Crystal & Symmetry & Method & ΔE_f [eV/atom] & experimental value \\
\hline
Cu6MoO8 & R-3 & r2SCAN+U & -1.0 & - \\
Ho2Al2Ge3 & C2/m & r²SCAN & -0.6 & - \\
K6CoS4 & P6_3mc & r²SCAN & -1.2 & - \\
Ti4ZnN2 & Cmcm & r²SCAN & -1.3 & - \\
CuHg3Se4 & I-42m & r²SCAN & -0.2 & - \\
TlMo3S3 & P6_3/m & r2SCAN+rVV10 & -0.7 & - \\
RhSb2 & P21/c & optB86b-vdW & -0.4 & - \\
Mg3Al2S6 & R3 & r2SCAN+rVV10 & -1.4 & - \\
Y2ZrO5 & C2/c & r2SCAN+rVV10 & -3.8 & - \\
RbCuHfSe3 & Cmcm & r²SCAN & -1.3 & - \\
Sc2Zr3Ge4 & P2_1/c & r²SCAN & -0.9 & - \\
Cu2Al & P6_3/mmc & r²SCAN & -0.2 & Cu2Al (γ): formation enthalpy = -68.9 kJ/mol \\
Cu2MoO5 & C2/m & r2SCAN+U & -1.3 & - \\
SrBi2Nb2O9 & Cmc21 & r2SCAN+rVV10 & -2.6 & - \\
Ho4Sb3Te & Pm-3m & r2SCAN+rVV10 & -1.4 & - \\
Y3Cu3Sb4 & I-43d & r²SCAN & -0.8 & - \\
Ca2Pd3Al & R-3m & r²SCAN & -0.8 & - \\
YInO3 & Ibca & r²SCAN & -2.8 & - \\
NaNb2O4 & Pbcm & r²SCAN & -2.6 & - \\
LuYO2(O2) & Cm & r2SCAN+rVV10 & -3.3 & - \\
Au2SbS2 & C2/m & r²SCAN & -0.2 & - \\
Pr2CF2 & P-3m1 & r2SCAN+rVV10 & -2.5 & - \\
Sc2UO6 & P321 & r²SCAN & -3.6 & - \\
Co2GaGe & Fm-3m & r²SCAN & -0.1 & - \\
β-Nb2N & - & PBEsol & -1.1 & formation enthalpy = -255.6 kJ/mol (298.15 K, combustion bomb calorimetry) \\
Y4PtAg3 & Im-3m & r²SCAN & -0.6 & - \\
Pd2SbPo & P-6m2 & r2SCAN+rVV10 & -0.3 & - \\
Er4GeS2 & Cmcm & r²SCAN & -1.6 & - \\
Cu2In2Se3S & C2 & r2SCANh & -0.6 & - \\
stannite Cu2HgGeTe4 & - & r²SCAN & -0.1 & - \\
CeAuIn & P-62m & r²SCAN & -0.8 & - \\
NbVB3 & Cmcm & r²SCAN & -0.8 & - \\